Simulation summary

We ran GW (G0W0 from PBEsol) on wurtzite SiGe (P63mc) and found that its theoretical band gap is 0.9 eV. In experiments on Si0.5Ge0.5 (alloy, amorphous), the optical gap is 1.43 eV (film, hydrogenated a-Si,Ge:H, about 50 at.% Ge, magnetron sputtered, Tauc plot).

When YSc₂InN₄ (Pmm2, No. 25) ((001) plane strained biaxially by +2%) is calculated with PET-OMAD-S (machine-learned potential), the energy relative to the unstrained cell is 11.42 meV/atom and the mean in-plane stress, positive in tension is 7.255 GPa.

When HfSSe (C2/m, No. 12) (pressure: 1.5 GPa) is calculated with PBE+D3(BJ), the lowest optical phonon at the zone centre (negative if imaginary) is 56.96 cm⁻¹.

We ran PBE on PbRuO₄ (Cmmm, No. 65) and found that its volume is 13 Å³/atom.

We ran LAK on ordered Cd₀.₅Hg₀.₅S (P4/mmm, No. 123) and found that its density of states within about 0.2 eV of the Fermi level is 0.180 states/eV per atom and its mean Fermi velocity is 4.204 10⁵ m/s.

When AlCl3 (R-3c) is calculated with AM05, the theoretical smallest direct gap is 3.359 eV.

When MnB2VO6 (R-3) is calculated with PBEsol, the formation energy is -2.2 eV/atom.

When TiAl3 (Pm-3m) (on the lattice of HfAl3) is calculated with MACE-MPA-0 (machine-learned potential), the longitudinal speed of sound in a polycrystal is 6.400 km/s, the transverse speed of sound in a polycrystal is 3.826 km/s and the elastic Debye temperature is 491.3 K. As measured, unstrained TiAl3 (I4/mmm) has a Debye temperature of 681 K (single crystal, 295 K, from elastic constants, ultrasonic velocities).

We ran HSE06 on a sheet of HfSnS4 (on the lattice of HfSnSe4) and found that its ionization energy is 7.4 eV.

We ran PET-OMat-S (machine-learned potential) on VHfNbO₆ (Cm, No. 8) and found that its volume is 13 Å³/atom.

When ordered Ge₀.₂₅Si₀.₇₅ (P2/m, No. 10) ((001) plane strained biaxially by +1.6%) is calculated with HSE06@PBE (remark: doubtful: a single step from semilocal orbitals may not be sound here), the theoretical band gap is 0.6 eV.

We ran PBE on rock-salt LaN and found that its density is 6.796 g/cm³, its mean distance to the nearest neighbour is 2.653 Å, its lattice constant a is 5.307 Å and its mean distance from the N site to its 6 nearest neighbours is 2.653 Å. When LaN (Fm-3m) is measured, the density is 6.73 g/cm³ (cubic, 298 K) and a = 5.3 Å (NaCl type).

When monoclinic Nb6C5 (C2/m) is calculated with SCAN, the theoretical band gap is 0.0 eV. As measured, Nb6C5 (phase not stated) has a band gap of 0 eV (a metal, no gap).

We ran PET-OMat-S+D3(BJ) (machine-learned potential) on GeSi₂O₆ (C222, No. 21) ((001) plane strained biaxially by -0.5%) and found that its energy relative to the unstrained cell is 0.248 meV/atom and its mean in-plane stress, positive in tension is -0.527 GPa.

We ran PBEsol on HfZrVN₃ (P3m1, No. 156) ((0001) plane strained biaxially by -0.8%) (remark: doubtful) and found that its theoretical band gap is 0.0 eV.

When In₃Ga₂AlN₆ (P3m1, No. 156) is calculated with PBE, the formation energy is -0.4 eV/atom.